Computed values

orthorhombic Sc2HfS4 (No. 65) by DFT-HSE06 => volume 19.5 Å³/atom
HgIn2Te3Se (Cm) by PET-OMAD-S (machine-learned potential) => volume 33.2 Å³/atom
trigonal RbScS2 (No. 164) by DFT-PBEsol => volume 23.7 Å³/atom [measured: RbScS2 (R-3m): volume 23.98 Å³/atom (293 K, diffraction)]
Ti3InN (Pm-3m) by r2SCAN+rVV10 => volume 14.5 Å³/atom
tetragonal ordered Cs0.5Li0.5Cl (No. 129) by rev-vdW-DF2 => volume 28.2 Å³/atom
monoclinic K2AcLaSe4 (No. 10) by SCAN+rVV10 => volume 32.8 Å³/atom
hexagonal RbYS2 (No. 194) by DFT-r2SCAN => volume 27.4 Å³/atom [measured: RbYS2 (R-3m): volume 26.95 Å³/atom (302 K, diffraction)]
orthorhombic ordered Sc0.4Ga0.6N (No. 44) by r2SCAN+rVV10 => volume 12.5 Å³/atom